AsMn<sub>2</sub>Pb (space group P-3m1, No. 164) was studied in r2SCAN meta-GGA, where its average volume per atom equals 21.5 A^3/atom. Within r2SCAN meta-GGA, LiO<sub>2</sub>Ti (space group Pmc2<sub>1</sub>, No. 26) is found to have an average volume per atom of 9.1 A^3/atom. Within r2SCAN meta-GGA, Sb<sub>2</sub>Ti (space group I4/mcm, No. 140) is found to have an average volume per atom of 21.7 A^3/atom. Experiment gives it a volume of 21.51 Å³/atom (293 K, diffraction). BSe (space group R-3m, No. 166) was studied in r2SCAN+rVV10, where its average volume per atom equals 16.2 A^3/atom. CdGa2SnSb4 (space group I-4) was studied in r2SCAN+rVV10, where its average volume per atom equals 31.3 A^3/atom. Within r2SCAN+rVV10, AuInO<sub>5</sub>Pb (space group Ccce, No. 68) is found to have an average volume per atom of 12.1 A^3/atom. Ag<sub>3</sub>CaO<sub>4</sub>V (space group P-1, No. 2) (non-spin-polarized) was studied in r2SCAN+U, where its average volume per atom equals 14.1 A^3/atom. Within DFT (PBEsol), Sc2GaAl (space group Fm-3m) is found to have an average volume per atom of 18.4 A^3/atom. Within r2SCAN meta-GGA, OSrZn (space group P4/nmm, No. 129) is found to have an average volume per atom of 16.4 A^3/atom. Within r2SCAN meta-GGA, ordered MnSn<sub>0.5</sub>Ge<sub>0.5</sub> (space group P2<sub>1</sub>/m, No. 11) is found to have an average volume per atom of 18.4 A^3/atom. Within r2SCAN+rVV10, Se<sub>6</sub>SiZr<sub>2</sub> (space group P-3m1, No. 164) is found to have an average volume per atom of 24.7 A^3/atom. SrFe2SiO5 (space group C2/c) was studied in r2SCAN+U, where its average volume per atom equals 15.4 A^3/atom. GeS<sub>6</sub>W<sub>2</sub> (space group C2, No. 5) was studied in r2SCAN+rVV10, where its average volume per atom equals 20.2 A^3/atom. BiLiPo<sub>2</sub> (space group R-3m, No. 166) was studied in r2SCAN+rVV10, where its average volume per atom equals 31.2 A^3/atom. CoNbY (space group P4/nmm, No. 129) was studied in r2SCAN meta-GGA, where its average volume per atom equals 19.7 A^3/atom. Within r2SCAN meta-GGA, CoN<sub>4</sub>TaZn<sub>3</sub> (space group P-42m, No. 111) is found to have an average volume per atom of 12.3 A^3/atom. Bi<sub>2</sub>IrTe<sub>6</sub>V (space group R-3m, No. 166) was studied in r2SCAN+rVV10, where its average volume per atom equals 28.7 A^3/atom. Al<sub>2</sub>Hf<sub>4</sub>SiW (space group I4/mcm, No. 140) was studied in r2SCAN meta-GGA, where its average volume per atom equals 18.1 A^3/atom. BBa<sub>2</sub>F<sub>22</sub>V<sub>3</sub> (space group R3, No. 146) was studied in HSE06 hybrid DFT, where its average volume per atom equals 30.4 A^3/atom. Within r2SCAN meta-GGA, Zr9CoPd8CuPb9 (space group I-4m2) is found to have an average volume per atom of 21.5 A^3/atom. Within r2SCAN meta-GGA, Ba<sub>3</sub>BiO<sub>4</sub>Sn (space group I4/mmm, No. 139) is found to have an average volume per atom of 26.3 A^3/atom. Zn2Ga3Ge5 (space group P-3m1) was studied in r2SCAN meta-GGA, where its average volume per atom equals 20.4 A^3/atom. Within r2SCAN+U, Cu<sub>2</sub>In<sub>2</sub>MnO<sub>6</sub>Zn (space group Pm, No. 6) is found to have an average volume per atom of 12.6 A^3/atom. Hf<sub>2</sub>Si (space group Pnma, No. 62) was studied in r2SCAN meta-GGA, where its average volume per atom equals 19.0 A^3/atom. Mn<sub>2</sub>O<sub>4</sub>Si (space group I4/mmm, No. 139) was studied in r2SCAN meta-GGA, where its average volume per atom equals 9.6 A^3/atom. As measured, Mn2O4Si (Pnma) has a volume of 11.62 Å³/atom (diffraction). CTi<sub>8</sub> (space group Fm-3m, No. 225) was studied in r2SCAN meta-GGA, where its average volume per atom equals 16.1 A^3/atom. Within r2SCAN meta-GGA, Ti3Cr2MnGe3 (space group Amm2) is found to have an average volume per atom of 15.1 A^3/atom. Ni<sub>4</sub>Pd (space group I4/mmm, No. 139) was studied in r2SCAN+rVV10, where its average volume per atom equals 11.4 A^3/atom. Within r2SCAN+rVV10, BiW (space group P-3m1, No. 164) is found to have an average volume per atom of 25.4 A^3/atom. Within r2SCAN+rVV10, nitronium nitrate (N<sub>2</sub>O<sub>5</sub>) (non-spin-polarized) is found to have an average volume per atom of 11.3 A^3/atom. Experiment gives N2O5 (P63/mmc) a volume of 11.89 Å³/atom (diffraction). Within r2SCAN+rVV10, Ni<sub>2</sub>SiTe<sub>4</sub> (space group C2/m, No. 12) is found to have an average volume per atom of 22.8 A^3/atom. Within r2SCAN meta-GGA, Nb<sub>3</sub>W<sub>5</sub> (space group P4/mmm, No. 123) (non-spin-polarized) is found to have an average volume per atom of 16.6 A^3/atom.